| formula | space group | case | method | theoretical band gap [eV] | experiment |
|---|---|---|---|---|---|
| rhombohedral ScBeCF | #166 | - | DFT (PBEsol) | 1.31 | - |
| double perovskite barium calcium tungstate | #225 | - | an optimally tuned hybrid with spin-orbit coupling | 4.85 | Ba2CaWO6 (I4/m): band gap = 3.6 eV (powder, diffuse reflectance) |
| cubic Ru2TaIn | #225 | start: HSE06 | GW (G0W0 from HSE06) | 0.07 | - |
| rhombohedral Tl2Mn3F12 | #166 | - | r2SCAN+U | 1.70 | - |
| orthorhombic cobalt oxide hydroxide | #58 | - | DFT (r2SCAN) | 1.63 | - |
| monoclinic iron(II) fluoride | #12 | - | r2SCAN+U | 2.61 | - |
| orthorhombic K2NaScSb2 | #72 | - | DFT (r2SCAN) | 1.21 | - |
| tetragonal lithium indium selenide | #115 | - | hybrid DFT (HSE06) | 2.16 | LiInSe2 (orthorhombic, Pna21): band gap = 2.86 eV (direct) |
| trigonal LuAgSe2 | #164 | - | hybrid DFT (HSE06) | 1.97 | - |
| half-Heusler yttrium platinum antimonide | - | start: HSE06 | GW (G0W0 from HSE06) | 0.71 | band gap = 0.16 eV (high-temperature resistivity) |
| orthorhombic SrCdO2 | #65 | - | hybrid DFT (HSE06) | 2.03 | - |
| monoclinic WTeSe | #6 | - | hybrid DFT (HSE06) | 1.32 | - |
| orthorhombic Na2TiO3 | #36 | - | hybrid DFT (HSE06) | 5.78 | - |
| cubic Ti3MnN | #221 | - | DFT (PBE) | 0.00 | - |
| SrTaO2N | Pmc21 | - | r2SCANh | 2.35 | SrTaO2N (perovskite, I4/mcm): optical gap = 2.1 eV (powder, from absorption onset wavelength, diffuse reflectance) |
| orthorhombic cadmium selenite | #62 | - | hybrid DFT (HSE06) | 4.70 | - |
| hexagonal Ra2BaBr6 | #189 | - | hybrid DFT (HSE06) | 4.94 | - |
| rhombohedral TlCd2SbTe4 | #166 | - | hybrid DFT (HSE06) | 0.99 | - |
| monoclinic Cs3AgCl4 | #5 | - | hybrid DFT (HSE06) | 3.59 | - |
| orthorhombic sodium monophosphide | #19 | - | hybrid DFT (HSE06) | 1.55 | - |
| orthorhombic Mg2Cd3Pb4 | #67 | - | DFT (r2SCAN) | 0.00 | - |
| hexagonal NaSrAs | #189 | - | r2SCAN+rVV10 | 1.47 | - |
| rhombohedral cesium chlorate | #160 | - | hybrid DFT (HSE06) | 6.90 | - |
| triclinic K2Be(SO4)2 | #1 | - | hybrid DFT (HSE06) | 6.29 | - |
| orthorhombic zinc hydroxide | #31 | - | hybrid DFT (HSE06) | 4.17 | - |
| BaSb2O6 | P-31m | - | hybrid DFT (HSE06) | 4.93 | - |
| tetragonal RaPbF4 | #129 | - | r2SCAN+rVV10 | 4.58 | - |
| cubic barium fluoride | #225 | - | GW (G0W0 from r2SCAN) | 10.45 | band gap = 11.0 eV (cubic fluorite) |
| monoclinic ThZr2O6 | #15 | - | DD-r2SCANH with spin-orbit coupling | 6.59 | - |
| monoclinic ordered GeSe0.5S0.5 | #11 | - | r2SCAN+rVV10 | 1.21 | GeSe0.5S0.5 (alloy, Pnma): band gap = 1.38 eV (polarised absorption and photoreflectance) |
| RbTlSeO3 | P-3 | - | hybrid DFT (HSE06) | 3.74 | - |
| monoclinic CoSbOF3 | #12 | - | r2SCAN+U | 3.72 | - |